DFT results

With B3LYP+D3(BJ), we obtain for zinc-blende CdTe [F-43m] (+1.2% uniaxial strain along [001]) a calculated band gap Eg of 1.9 eV. When unstrained CdTe (F-43m) is measured, the band gap is 1.5 eV (bulk). With optB88-vdW, we obtain for Pt1 Re1 S4 [P2/m, #10] a calculated band gap Eg of 0.0 eV. With MS2, we obtain for a freestanding sheet of germanium monosulfide (GeS) (+1% biaxial strain in its plane) a calculated band gap Eg of 2.0 eV. Calculations on ordered CdSe₀.₂₅S₀.₂₅Te₀.₅ [Pm, #6] (-1.2% biaxial strain in the (001) plane) with hybrid DFT (HSE06) yield a calculated band gap Eg of 0.7 eV. Calculations on Ge1 O8 Zr3 [Cmmm, #65] (on the lattice of Sn3GeO8) with HSE06@PBE yield a calculated band gap Eg of 4.2 eV. Calculations on CoNiGeSi [P21] (+3% biaxial strain in the (010) plane) with DFT (r2SCAN) yield a calculated band gap Eg of 0.0 eV. With DFT (LDA), we obtain for orthorhombic-II hafnium oxide a calculated band gap Eg of 3.3 eV. As measured, HfO2 (phase not stated) has a band gap of 5.8 eV (approximate value). Calculations on ordered Hf₀.₂₅Zr₀.₇₅S₂ [Cmmm, #65] with hybrid DFT (HSE06) yield a calculated band gap Eg of 0.4 eV. With PBE0@PBE, we obtain for a freestanding sheet of F1 H6 P1 Si1 a calculated band gap Eg of 7.1 eV. Calculations on ordered Zr₀.₅Ti₀.₅N [P-6m2, #187] (+1.5% biaxial strain in the (0001) plane, other dimensions held) with SCAN yield a calculated band gap Eg of 0.0 eV. Calculations on ordered In₀.₅Al₀.₅P [P-4m2, #115] (+1% biaxial strain in the (001) plane) with B3PW91 yield a calculated band gap Eg of 2.8 eV. As measured, In0.5Al0.5P (alloy, F-43m) has a smallest direct gap of 2.61 eV (film, 6e+17 carriers per cm³, p-type cladding layer in laser structure, photoreflectance). With PBE0@PBE, we obtain for ordered Mg₀.₂₅Zn₀.₇₅O [Amm2, #38] (-3.6% biaxial strain in the (010) plane, other dimensions held) a calculated band gap Eg of 4.0 eV. When Mg0.25Zn0.75O (alloy, P63mc) is measured, the band gap is 3.83 eV (film, optical absorption). With DFT (PBEsol), we obtain for nickel monoaluminide (NiAl) [C2/m, #12] (+2% biaxial strain in the (010) plane, other dimensions held) a calculated band gap Eg of 0.0 eV. Experiment gives unstrained NiAl (CsCl structure, Pm-3m) a band gap of 0 eV (metallic, no gap). Calculations on ordered GeS₀.₅Se₀.₅ [Pmn2₁, #31] (+3.6% shear strain between [100] and [001]) with HSE06@PBE yield a calculated band gap Eg of 1.4 eV. In experiments on unstrained GeS0.5Se0.5 (alloy, Pnma), the band gap is 1.28 eV (optical absorption). With optB86b-vdW, we obtain for B1 N2 Sc1 [P-3m1, #164] a calculated band gap Eg of 0.0 eV. With HSEsol, we obtain for yttrium orthoaluminate (YAlO₃) [R-3c, #167] (at 2.5 GPa) a calculated band gap Eg of 6.8 eV.